Relaxed structures from a DFT study of cubic BN (F-43m) with Ge on 3.12% of the N sites (2.7×10²¹ cm⁻³); periodic array of neutral dopants, at the undoped r2SCAN lattice

They can include metastable forms, forms that only their symmetry keeps from distorting, and reference structures, such as a clean host or a free molecule. Many lattices were held, and may come from another functional.

A doped cell (32 B, 1 Ge and 31 N atoms, net moment 1 μB), relaxed in r2SCAN on the undoped crystal's lattice:
64
Lattice="7.2194 0 0 0 7.2194 0 0 0 7.2194" pbc="T T T"
B 3.621 0.004 0.004
B 1.809 1.816 0.004
B 5.392 1.828 0.001
B 3.632 3.587 0.001
B 7.215 3.598 0.004
B 5.403 5.411 0.004
B 7.065 0.154 0.154
B 1.959 5.26 0.154
N 4.509 0.908 0.908
N 2.713 2.704 0.908
N 6.311 2.711 0.908
N 4.516 4.506 0.908
N 0.896 0.952 0.952
N 0.909 4.463 0.952
N 2.757 6.311 0.952
N 6.267 6.323 0.952
B 1.809 0.004 1.816
B 5.392 0.001 1.828
B -0.001 1.828 1.828
B 3.61 1.805 1.805
B 1.805 3.587 1.828
B 5.414 3.609 1.805
B 3.632 5.414 1.828
B 7.215 5.411 1.816
N 2.713 0.908 2.704
N 6.311 0.908 2.711
N 0.902 2.707 2.707
N 4.512 2.707 2.707
N 2.713 4.506 2.711
N 6.311 4.506 2.704
N 0.902 6.317 2.707
N 4.512 6.317 2.707
B 3.632 0.001 3.587
B 7.215 0.004 3.598
B 1.805 1.828 3.587
B 5.414 1.805 3.609
B -0.001 3.587 3.587
B 3.61 3.609 3.609
B 1.809 5.411 3.598
B 5.392 5.414 3.587
N 4.516 0.908 4.506
N 0.909 0.952 4.463
N 2.713 2.711 4.506
N 6.311 2.704 4.506
N 0.896 4.463 4.463
N 4.509 4.506 4.506
N 2.757 6.323 4.463
N 6.267 6.311 4.463
B 1.959 0.154 5.26
B 7.065 5.26 5.26
B 5.403 0.004 5.411
B 3.632 1.828 5.414
B 7.215 1.816 5.411
B 1.809 3.598 5.411
B 5.392 3.587 5.414
B 3.621 5.411 5.411
N 2.757 0.952 6.311
N 6.267 0.952 6.323
N 0.902 2.707 6.317
N 4.512 2.707 6.317
N 2.757 4.463 6.323
N 6.267 4.463 6.311
Ge 0.902 6.317 6.317
N 4.512 6.317 6.317
